Calculated properties

Formula & Space group & Case & Method & Remark & Atomic volume [Å^3/atom] & experimental value \\
\hline
potassium hexafluorobismuthate (KBiF6) & P42/mcm & - & SevenNet-l3i5 (machine-learned potential) & - & 19 & KBiF6 (P-4c2): volume = 17.33 Å³/atom (diffraction) \\
rhombohedral HfZrC$_{2}$ & R$\bar{3}$m & - & PET-MAD-S 1.6 (machine-learned potential) & - & 13 & - \\
Ti2SiGeO8 & Immm & +1.5% biaxial strain in the (001) plane & r2SCAN meta-GGA & - & 10 & - \\
ZrTi3O8 & P2 & -0.8% uniaxial strain along [001] & GFN1-xTB (tight binding) & - & 10 & - \\
L10 FeNi & P4/mmm & - & rSCAN & - & 11 & volume = 11.49 Å³/atom (diffraction) \\
orthorhombic Pb$_{4}$SSe$_{2}$Te & Pmmm & - & PET-OMat-S (machine-learned potential) & - & 31 & - \\
rhombohedral ZrBr & R$\bar{3}$m & - & r2SCAN+rVV10 & - & 25 & volume = 24.86 Å³/atom (diffraction) \\
trigonal Ga$_{3}$PSb$_{2}$ & P3m1 & - & PET-OMat-S (machine-learned potential) & - & 27 & - \\
Pb7S4Se3 & R-3m & - & DFT (PBE) & - & 28 & - \\
cubic MoCo & Pm$\bar{3}$m & - & MACE-MPA-0 (machine-learned potential) & not the ground state & 13 & - \\
tetragonal HgInAlTe$_{4}$ & I$\bar{4}$ & - & PET-OMAD-S (machine-learned potential) & - & 33 & - \\
trigonal Sb$_{5}$AsSe$_{3}$Te$_{3}$ & P3m1 & - & DFT-LDA & - & 28 & - \\
hexagonal Ni$_{7}$Al$_{2}$Ge$_{2}$ & P$\bar{6}$m2 & (0001)-plane biaxial strain: -1.5% & DFT (PBEsol) & - & 12 & - \\
tetragonal Zr$_{2}$Nb$_{3}$C$_{2}$N$_{3}$ & I4mm & (100)-plane biaxial strain: +3% & PET-MAD-S 1.6 (machine-learned potential) & - & 12 & - \\
tetragonal InGa$_{5}$Al$_{2}$N$_{8}$ & I$\bar{4}$m2 & (001)-plane biaxial strain: -0.5% & DFT (PBEsol) & - & 12 & - \\
cubic K$_{2}$SeBr$_{6}$ & Fm$\bar{3}$m & +0.5% axial strain in the [110] direction & DFT (PBE) & - & 34 & unstrained K2SeBr6 (Fm-3m): volume = 30.91 Å³/atom (diffraction) \\
monoclinic ZrTiSiGe & Pm & - & DFT (PBE) & - & 17 & - \\
NbWGe2Si2 & Amm2 & - & r2SCAN meta-GGA & - & 15 & - \\
monoclinic HgZnS$_{2}$ & Cm & - & r2SCAN meta-GGA & - & 23 & - \\
ThFe2 & Fd-3m & at 12 GPa & r2SCAN+rVV10 & - & 16 & ThFe2 (I4/mmm) at ambient pressure: volume = 26.69 Å³/atom (diffraction) \\
AlIn3Sb2N2 & Cmm2 & at 3 GPa & PET-OMAD-S (machine-learned potential) & - & 21 & - \\
rhombohedral Mg$_{2}$ZrGeO$_{6}$ & R3 & - & DFT (PBE) & - & 11 & - \\
CuMnSb & I-4m2 & -2% biaxial strain in the (001) plane & MACE-MPA-0 (machine-learned potential) & - & 19 & - \\
tetragonal NaBiHf$_{2}$O$_{6}$ & I$\bar{4}$2m & - & DFT (PBEsol) & - & 13 & - \\
trigonal Ta$_{2}$Mo$_{4}$CN$_{5}$ & P3m1 & - & PET-OMat-S (machine-learned potential) & - & 10 & - \\
trigonal WMo$_{2}$S$_{6}$ & P3m1 & - & GFN1-xTB (tight binding) & doubtful: it relaxed to a cell whose proportions differ from the given one's by over 8% & 17 & - \\
L12 TaRh$_{3}$ & - & - & r2SCAN meta-GGA & - & 14 & volume = 14.38 Å³/atom (diffraction) \\
hexagonal PtAu & P$\bar{6}$m2 & +0.5% axial strain in the [0001] direction & r2SCAN meta-GGA & - & 16 & - \\
tetragonal NaO & P4$_{2}$/mmc & - & RPBE & - & 18 & NaO (P-62m): volume = 12.48 Å³/atom (diffraction) \\
NbRuCuAl & Pmmm & +1.6% biaxial strain in the (001) plane & DFT (PBEsol) & - & 15 & - \\
δ-TiH$_{2}$ & - & +2.4% axial strain in the [111] direction & PET-MAD-S 1.6 (machine-learned potential) & - & 7 & unstrained TiH2 (Fm-3m): volume = 7.25 Å³/atom (diffraction) \\
defect chalcopyrite ZnIn$_{2}$Se$_{4}$ & - & (001)-plane biaxial strain: +2% & PET-OMAD-S (machine-learned potential) & - & 27 & unstrained ZnIn2Se4 (I-4): volume = 26.60 Å³/atom (diffraction) \\